Calculated properties

Task: estimate the PET-OMat-S (machine-learned potential) result for As1 Ga1 In1 N1 in R3m, rhombohedral.
Answer: compression modulus 75 GPa

Q: What does PET-OMat-S (machine-learned potential) give for ThZn2 in P6/mmm?
A: The compression modulus is 72 GPa.

Task: estimate the PET-OMat-S (machine-learned potential) result for HfRuN2 in P4/mmm.
Answer: compression modulus 262 GPa

Q: What does DFT (PBE) give for F2 Hg1 in Fm-3m, cubic (lattice parameters set to CdF2 values)?
A: The compression modulus is 131 GPa.
In the lab, F2 Hg1 (Fm-3m) shows a bulk modulus of 94.4 GPa (powder, high-pressure X-ray diffraction).